[DFT (r2SCAN)] NaLi2ScBi2 (space group P-3m1): bulk modulus B0 = 37 GPa
[DFT (r2SCAN)] TaNbOs (space group I4mm): bulk modulus B0 = 260 GPa
[DFT (r2SCAN)] MgWN2 (space group P63/mmc): bulk modulus B0 = 279 GPa
[DFT (r2SCAN)] Ni3Sb (space group I4/mmm), spin-paired calculation: bulk modulus B0 = 187 GPa
[DFT (r2SCAN)] LaLuIr4P4 (space group P4mm): bulk modulus B0 = 195 GPa
[DFT (r2SCAN)] GaAl(PO4)2 (space group C2): bulk modulus B0 = 15 GPa [lab value: Al0.5Ga0.5PO4 (alloy, C2221): bulk modulus = 19 GPa (synchrotron X-ray diffraction in a diamond anvil cell)]
[DFT (r2SCAN)] AlF3 (space group Cmmm): bulk modulus B0 = 114 GPa [lab value: AlF3 (R-3c): bulk modulus = 53.06 GPa (powder, 295 K, diamond-anvil X-ray diffraction)]
[DFT (r2SCAN)] Nd3Ru4Os2P6 (space group I4/mmm): bulk modulus B0 = 102 GPa